{"compound": "titanium orthosilicate", "space_group": "P21/c", "method": "DFT (r2SCAN)", "mass density [g/cc]": 4.276, "mean NN distance [Å]": 1.798, "cell parameter a [Å]": 5.213, "lattice parameter b [Å]": 4.390, "c-axis lattice parameter [Å]": 5.164, "conventional unit-cell parameter β [degrees]": 113.1}
{"compound": "ScIn2BN4", "space_group": "P3m1", "method": "PET-MAD-S 1.6 (machine-learned potential)", "E_form [eV/atom]": -0.38}
{"compound": "rhombohedral LaAlO3", "space_group": "R-3c", "system": "at 2 GPa", "method": "PET-OMAD-S (machine-learned potential)", "mean atomic volume [A^3/atom]": 10.9, "lab value": "LaAlO3 (R-3c) at ambient pressure: volume 10.85 Å³/atom (diffraction)"}
{"compound": "zinc silicon nitride", "space_group": "R3m", "method": "DFT (r2SCAN)", "direction-averaged hole mass mh (harmonic mean) [m_e]": 0.648}
{"compound": "MgSc2N2F2", "space_group": "F-43m", "method": "DFT (PBE)", "effective mass of electrons [m_e]": 0.47}
{"compound": "Ti2Pt2S4Te3Se", "system": "nanosheet", "method": "WC", "remark": "doubtful", "D(E) averaged from about 0.2 eV below to about 0.2 eV above EF [states/eV per atom]": 0.260}
{"compound": "Pb2GeSiO8", "space_group": "C2/m", "system": "on the lattice of Sn2GeSiO8", "method": "DFT (LDA)", "direction-averaged hole mass mh (harmonic mean) [m_e]": 0.788}
{"compound": "AgNbS3", "space_group": "R3c", "method": "DFT (PBEsol)", "remark": "doubtful: the gap is so narrow that the bands may be inverted", "effective mass of electrons [m_e]": 0.43}
{"compound": "B2NP", "space_group": "P3m1", "system": "-1% biaxial strain in the (11-20) plane", "method": "GFN1-xTB (tight binding)", "remark": "without LO-TO splitting", "highest Γ-point phonon frequency [cm^-1]": 965}
{"compound": "Cu3TaAs2I2", "space_group": "Cmm2", "system": "at 6 GPa", "method": "LDA+U", "mean atomic volume [A^3/atom]": 20.6}
{"compound": "TiSSe", "space_group": "P63mc", "method": "DFT (r2SCAN)", "remark": "doubtful", "D(E) averaged from about 0.2 eV below to about 0.2 eV above EF [states/eV per atom]": 0.135}
{"compound": "zinc tin nitride", "space_group": "R3m", "method": "DFT (PBEsol)", "mass density [g/cc]": 6.508, "mean NN distance [Å]": 2.039, "cell parameter a [Å]": 3.383, "c-axis lattice parameter [Å]": 16.38, "average distance from the Sn site to its 4 nearest neighbors [Å]": 2.092}
{"compound": "LiInPtSn", "space_group": "F-43m", "method": "DFT (PBEsol)", "K0 [GPa]": 97}
{"compound": "CdZnSeTe", "space_group": "P3m1", "method": "HSE03", "computed band gap [eV]": 0.65}
{"compound": "strontium germanate", "space_group": "R32", "system": "at 10 GPa", "method": "rigid-ion Morse (force field)", "remark": "without LO-TO splitting", "highest Γ-point phonon frequency [cm^-1]": 917}
{"compound": "Li4NBr", "space_group": "P-43m", "method": "PET-OMat-S (machine-learned potential)", "E_form [eV/atom]": -0.59}
{"compound": "B6AlSb7", "space_group": "Cm", "system": "+1.2% uniaxial strain along [100]", "method": "PET-OMAD-S+D3(BJ) (machine-learned potential)", "strain energy [meV atom⁻¹]": 1.068, "σ_uniaxial (tensile > 0) [GPa]": 1.551}
{"compound": "In3GaTeSe3", "space_group": "P3m1", "system": "+2.4% biaxial strain in the (0001) plane, other dimensions held", "method": "hybrid DFT (HSE06)", "remark": "doubtful: the step to a band edge, which was taken from another method's bands, may not hold here", "computed band gap [eV]": 0.30}
{"compound": "Ta5NbN6", "space_group": "Cm", "method": "DFT (PBEsol)", "cell parameter a [Å]": 10.36, "lattice parameter b [Å]": 5.793, "c-axis lattice parameter [Å]": 5.182, "mass density [g/cc]": 13.34, "mean NN distance [Å]": 2.074, "conventional unit-cell parameter β [degrees]": 120.0}
{"compound": "Ta5N6", "space_group": "P63/mcm", "system": "+1% biaxial strain in the (0001) plane", "method": "DFT (PBEsol)", "εzz (z normal to the (0001) plane) [%]": -0.654}
{"compound": "Co2GaAl", "space_group": "P4/mmm", "system": "-1% biaxial strain in the (110) plane", "method": "PET-MAD-S 1.6 (machine-learned potential)", "lowest Γ-point phonon frequency excluding acoustic modes (imaginary reported as negative) [cm^-1]": 197.2}
{"compound": "Ru3NiSi8", "space_group": "Cmmm", "system": "at 5 GPa", "method": "DFT (PBEsol)", "D(E) averaged from about 0.4 eV below to about 0.4 eV above EF [states/eV per atom]": 0.391}
{"compound": "AlGaAs2", "space_group": "P-4m2", "system": "+0.8% biaxial strain in the (001) plane", "method": "DFT (PBE)", "strain energy [meV atom⁻¹]": 0.989, "mean biaxial stress (tension positive) [GPa]": 0.834}
{"compound": "Mg3GeO4", "space_group": "Cm", "method": "rVV10", "average distance from the Mg site to its 4 nearest neighbors [Å]": 2.116}